compound	space group	case	theory	result	experiment
CaHf2N3	Immm	-	r2SCAN	shear modulus 73 GPa; Young's modulus 190 GPa	-
cobalt boride (Co16B15)	Cm	-	r2SCAN	volume 7.8 Å³/atom	-
Gd9BiO15	P-1	-	r2SCAN	formation energy -3.43 eV/atom	-
HoHI2	P63/mmc	-	r2SCAN+rVV10	bulk modulus 28 GPa	-
titanium silicide (Ti5Si4)	P41212	(201) facet	r2SCAN	work function 4.19 eV	-
Ti2W2AlC3	P63/mmc	-	r2SCAN	formation energy -0.58 eV/atom	-
KNaTa2O6	R3	-	the study of doping limits (r2SCAN, against HSE06's band edges)	p-type doping limit above the valence-band top 1.06 eV; n-type doping limit below the conduction-band bottom -0.74 eV	-
strontium titanium oxide (SrTiO3)	P63/mmc	-	r2SCAN+U+rVV10	calculated least direct gap 2.39 eV	SrTiO3 (perovskite, Pm-3m): smallest direct gap 3.75 eV (ellipsometry)